scandium sesquiselenide [Fddd]; r²SCAN; average volume per atom: 24 A^3/atom
La₂Cd₆Sn₃ [P-62m]; r²SCAN; average volume per atom: 26 A^3/atom
BaAg₂SiSe₄ [I222]; r2SCAN+rVV10; average volume per atom: 26 A^3/atom
Y₂O₂(O₂) [C2/m]; r2SCAN+rVV10; average volume per atom: 13 A^3/atom; vs experimental value: Y2O2(O2) (P21/c): volume 17.16 Å³/atom (diffraction)
YAgSb₂ [P4/nmm]; optB86b-vdW; average volume per atom: 24 A^3/atom
Heusler PrAg₂In; r²SCAN; average volume per atom: 23 A^3/atom; vs experimental value: volume 22.13 Å³/atom (diffraction)
TlCuTiSe3 [Cmcm]; HSE; average volume per atom: 23 A^3/atom
Li2ZnSnS4 [Pc]; r²SCAN; average volume per atom: 21 A^3/atom
Ba₃Fe₂O₅ [Immm]; r2SCAN+U; average volume per atom: 17 A^3/atom
Ga₂BiAs [I-42d]; r2SCAN+rVV10; average volume per atom: 27 A^3/atom
Co₃PdO₆ [P2/m]; r²SCAN; average volume per atom: 10 A^3/atom
La₅Pb₃Se [P6₃/mcm]; r²SCAN; average volume per atom: 33 A^3/atom
In5P3S3 [Pmm2]; HSE; average volume per atom: 27 A^3/atom
Sc₆As₅S [C2/m]; r²SCAN; average volume per atom: 20 A^3/atom
Ti₂MoGe₂ [P4/mbm]; r²SCAN; average volume per atom: 16 A^3/atom
AuZnGa [F-43m]; r²SCAN; average volume per atom: 18 A^3/atom